Calculated properties

According to rSCAN, TiMoSe3Te [P3m1] (in the WMoSe3Te lattice) has a calculated band gap of 0.00 eV. According to PBE0, K2RbBiI6 [Fm-3m] has a calculated smallest direct gap of 4.269 eV. At the WC level, xenotime-type scandium orthophosphate (remark: doubtful: it includes the strain energy of another functional's geometry) shows a formation energy from the elements of -2.95 eV per atom. At the rigid-ion Morse (force field) level, ordered Ba0.5Sr0.5ZrO3 [Amm2] (remark: doubtful) shows a shear modulus (VRH average) of 101.7 GPa, a polycrystalline Young's modulus (Hill) of 256.8 GPa, a Voigt-Reuss-Hill Poisson ratio ν_VRH of 0.263, a polycrystalline longitudinal sound velocity of 7.427 km s⁻¹, a vt (polycrystal) of 4.211 km s⁻¹ and a ΘD (elastic) of 570.6 K. At the PET-OMat-S (machine-learned potential) level, Au2CoSn [P-6m2] (remark: not the ground state; doubtful: it relaxed to a cell whose proportions differ from the given one's by over 8%; without LO-TO splitting) shows a top zone-centre optical mode of 158 cm^-1. At the DFT (PBEsol) level, LuInGa2O6 [P-3m1] shows a lowest ω_opt(Γ) (< 0 if imaginary) of 77.94 cm^-1. According to DFT (PBE), LiNbO3-type manganese metastannate has a largest on-site spin moment of 4.234 μ_B. According to PET-MAD-S 1.6+D3(BJ) (machine-learned potential), ZrSi3O8 [Fmm2] (-3% uniaxial deformation along [001]) has a total energy per atom referenced to zero strain of 3.247 meV atom⁻¹ and a stress along the uniaxial loading direction (positive for tension) of -1.659 GPa. According to CHGNet 0.3.0 (machine-learned potential), ordered Ga0.5Al0.5Sb [P-4m2] has a shear modulus (VRH average) of 5.64 GPa, a polycrystalline Young's modulus (Hill) of 16.20 GPa, an elastic constant C11 of 50.43 GPa, an elastic constant C12 of 38.67 GPa, an elastic constant C13 of 39.82 GPa and an elastic constant C33 of 45.34 GPa. According to DFT (PBEsol), Mg2SnS3 [Immm] (remark: doubtful) has a static dielectric constant κ of 45.5. At the TPSS level, MgGeSi2O6 [R3] shows an electron effective mass m* of 1.17 m0. At the PBE+D3(BJ) level, ZrMoS4 [P-6m2] (+1.6% uniaxial strain along [0001]) shows a total energy per atom referenced to zero strain of 0.626 meV atom⁻¹ and a stress along the uniaxial loading direction (positive for tension) of 0.788 GPa. According to DFT (PBE), ordered ZnS0.5Se0.5 [P3m1] (-2.25% strain along the [0001] axis, no transverse cell relaxation) has a total energy per atom referenced to zero strain of 5.229 meV atom⁻¹ and a stress along the uniaxial loading direction (positive for tension) of -2.921 GPa. At the PET-MAD-S 1.6 (machine-learned potential) level, Ag3Bi2SbSe6 [P-3m1] shows an average volume per atom of 24.6 A^3/atom. At the GFN1-xTB (tight binding) level, titania-II ((100) plane strained biaxially by -0.75%) shows a calculated band gap of 2.02 eV. As measured, TiO2 (Pbcn) has a band gap of 3.18 eV (powder, nanostructure, valence-loss EELS and UV-VIS diffuse reflectance). According to DFT (PBEsol), LaRu2Si2 [I4/mmm] has a density of 7.597 g/cm³, a mean distance to the closest neighbouring atom of 2.546 Å, a lattice parameter a of 4.199 Å, a c of 9.849 Å and a mean bond length between the La site and its 18 nearest neighbours of 3.285 Å. In experiments on it, a = 4.22, c = 9.951 Å (diffraction).